## Dy2MoO6 (space group C2/c)
HSE06 results
remark: 4f levels left out
calculated least direct gap: 3.59 eV
calculated band gap with spin-orbit coupling: 3.58 eV

## monoclinic Ga2S3 (space group Cc)
DD-r2SCANH with spin-orbit coupling results
calculated band gap: 3.5 eV
observed: band gap 3.05 eV (monoclinic, single crystal, 300 K, thermoreflectance)

## CuZn7In16O32 (space group P-43m)
r2SCANh results
density: 6.76 g/cm³
energy above competing phases: 47 meV/atom

## TiV3C2As2 (space group P3m1), (10-13) surface
r2SCAN results
surface energy: 1.8 J/m2